First-principles data

LaRhP in I4₁md, -0.8% uniaxial strain parallel to [110]; HSE06 (remark: without LO-TO splitting); ω_max(Γ) 324 cm⁻¹
Na2HfF6 in P-62m; r2SCAN (remark: without LO-TO splitting); ω_max(Γ) 519 cm⁻¹
B1 RbCl; r2SCAN; ΔH_f -2.21 eV per atom [lab value: formation enthalpy = -430.5 kJ/mol (298 K)]
SrLa in P-3m1; WC (remark: doubtful); ⟨v_F⟩ 1.855 10⁵ m/s
Ni₈Li₃Cu in P3̄m1; r2SCAN; ρ 7.056 g cm⁻³; nearest-neighbor distance averaged over all atoms 2.424 Å; unit-cell edge length a 4.929 Å; c-axis lattice parameter 6.194 Å; Cu–neighbour distance averaged over the 12 closest atoms 2.480 Å; Li–neighbour distance averaged over the 12 closest atoms 2.508 Å
K₂CuAs in Cmcm; r2SCAN; V/N 27.7 A^3/atom
ordered ZnS₀.₈Se₀.₂ in Cm; r2SCAN; lowest zone-center optical phonon frequency (negative if imaginary) 69.61 cm⁻¹
ScIrNiIn in F4̄3m; LDA; theoretical bandgap 0.00 eV
Ra₂LaAsO₆ in Fm3̄m; PET-MAD-S 1.6 (machine-learned potential); arithmetic mean of the Voigt and Reuss shear moduli 62.03 GPa; isotropic Young's modulus in the Voigt–Reuss–Hill (VRH) scheme 160.0 GPa; ν_H 0.289; longitudinal wave velocity of the polycrystalline aggregate 5.046 km s⁻¹; v_t (polycrystal) 2.747 km s⁻¹; θ_D from the mean sound velocity 366.8 K
CV₂ in P3̄m1; r2SCAN+SOC; V/N 10.8 A^3/atom [lab value: CV2 (Pbcn): volume = 10.99 Å³/atom (diffraction)]
YNi₂Si₂ in I4/mmm, biaxial ε_∥ = +1%, (110) plane; r2SCAN+SOC; N(E) within ~0.2 eV of E_F 0.604 states/eV per atom; strain-induced change in total energy 2.228 meV/atom; average in-plane stress (tensile positive) 2.357 GPa
Sn₂Si₂CGe₃ in Amm2; HSE12; lowest zone-center optical phonon frequency (negative if imaginary) 50.49 cm⁻¹
MgPt₃O₆ in Cmmm; PBEsol; V/N 11.1 A^3/atom
Y₂NiZnSi₂ in Pmm2; r2SCAN+rVV10; V/N 18.8 A^3/atom
MgCd₂Zn₂S₅ in Imm2; PET-OMat-S (machine-learned potential); bulk elastic modulus 59 GPa
Fr2GeCl4 in I4/mmm; MS0; ΔH_f -1.59 eV per atom